According to BLYP, InHf2C MAX phase has a lattice constant a of 3.374 Å and a lattice constant c of 14.991 Å. Experimentally, it has a = 3.308 Å (powder, X-ray diffraction). At the BEEF-vdW level, zircon-type VLuO4 (space group I41/amd) shows a lattice constant a of 7.121 Å and a lattice constant c of 6.298 Å. Measurements on it find a = 7.026, c = 6.231 Å (zircon). At the DD-RSH-CAM with spin-orbit coupling level, CuBaTeF (space group P4/nmm) (on the r2SCAN structure) shows a calculated least direct gap of 2.40 eV. Experimentally, it has a band gap of 2.3 eV (P4/nmm, 298 K, bulk). According to BLYP, Os (space group P63/mmc) has a longitudinal speed of sound of 5.50 km/s, a transverse speed of sound of 3.22 km/s and a Debye temperature of 432 K. As measured, it has a longitudinal speed of sound of 5750 m/s, or 5.75 km/s (polycrystal, 293 K), a transverse speed of sound of 3340 m/s (hcp) and a Debye temperature of 500 K (0 K).